Calculated properties

Be2Zn3CdSe4Te2 [P1]
functional: DD-PBE0+SOC
calculated band gap: 2.28 eV

MgLa2SiO6 [C2/m]
functional: HSE06 hybrid DFT
calculated band gap: 5.17 eV

BaMgO2 [Pmma]
functional: HSE06 hybrid DFT
calculated band gap: 0.67 eV

PtGeTe [P213]
functional: GW (G0W0 from r2SCAN)
calculated band gap: 0.79 eV

AgMg2GaO4 [I-42m], [001]–[100] shear strain: +1.12%
functional: r2SCAN+rVV10
calculated band gap: 1.27 eV

ZnSiS3 [R-3]
functional: evGW0@r2SCAN
calculated band gap: 3.10 eV

GaAlN2 [R3m], biaxial ε∥ = +1%, (0001) plane
functional: HSE06 hybrid DFT
calculated band gap: 3.92 eV

CuAgHgSiTe4 [I-4]
functional: HSE12
calculated band gap: 1.00 eV

Zn2STe [P3m1], +1.2% biaxial strain in the (11-20) plane
functional: DFT-LDA
calculated band gap: 0.00 eV
experimental value: unstrained ZnS0.5Te0.5 (alloy): band gap 2.36 eV

Ga4Al3P3Sb4 [R3m], [0001]–[1-100] shear strain: +6.75%
functional: DFT-LDA
calculated band gap: 0.00 eV

Sc2GaAlN4 [P2/m], +2% [100] uniaxial strain, lateral dimensions fixed
functional: GW (G0W0 from r2SCAN)
remark: doubtful: the step to a band edge, which was taken from another method's bands, may not hold here
calculated band gap: 2.42 eV

Mg3Zn2S3Se2 [Cm]
functional: optB88-vdW+U
calculated band gap: 2.34 eV

chalcopyrite MgGeAs2
functional: GW (G0W0 from HSE06)
calculated band gap: 1.89 eV

rock-salt CsBr [Fm-3m]
functional: HSE06 hybrid DFT
calculated band gap: 5.37 eV
experimental value: CsBr (Pm-3m): band gap 7.3 eV

Ti3TaIn2C2 [P3m1]
functional: r2SCAN meta-GGA
calculated band gap: 0.00 eV

CdHg3SSe3 [Pm]
functional: r2SCAN-L
calculated band gap: 0.00 eV

Sr3Ca3Pt3Ag2Au [C2], +2.4% (100) biaxial strain, out-of-plane dimension fixed
functional: HSE06 hybrid DFT
calculated band gap: 0.00 eV

GeSiN2O [Cc], using the TiSiN2O cell parameters
functional: HSE06 hybrid DFT
calculated band gap: 4.58 eV

MgZnO2 [R-3m]
functional: HSE06 hybrid DFT
calculated band gap: 4.44 eV
experimental value: MgZnO2 (alloy, P63mc): band gap 4.5 eV (film)

Sn3S5Se [P31m]
functional: DFT-LDA
calculated band gap: 1.10 eV

wolframite-type ScTaO4 [P2/c]
functional: r2SCAN+rVV10
calculated band gap: 4.64 eV

ZnTl2 [I4/mcm], on the lattice of ZnIn2
functional: HSE06 hybrid DFT
calculated band gap: 0.00 eV

Sr6Se3TeS2 [C2/m], using the Ba6Se3TeS2 cell parameters
functional: WC
calculated band gap: 2.11 eV

In3SbP3As [Amm2]
functional: r2SCAN+rVV10
calculated band gap: 0.00 eV

Hg3SeTe2 [P3m1], using the Cd3SeTe2 cell parameters
functional: sX-LDA
calculated band gap: 0.00 eV

V4CP2N [P-3m1]
functional: vdW-DF3-opt2
calculated band gap: 0.00 eV

La2InTe [P4/mmm]
functional: DFT-LDA
calculated band gap: 0.00 eV

InGa5N5As [P3m1]
functional: HSE06 hybrid DFT
calculated band gap: 0.00 eV

LuZnPO [R-3m], using the LaZnPO cell parameters
functional: DFT-LDA
calculated band gap: 0.59 eV

TaZr2Mn [Immm]
functional: DFT (PBEsol)
calculated band gap: 0.00 eV

SnGe5S2Te4 [Cm], +2% strain applied along the [100] axis
functional: revM06
calculated band gap: 1.76 eV

Pb2SnSSe2 [Imm2]
functional: HSE12
calculated band gap: 0.52 eV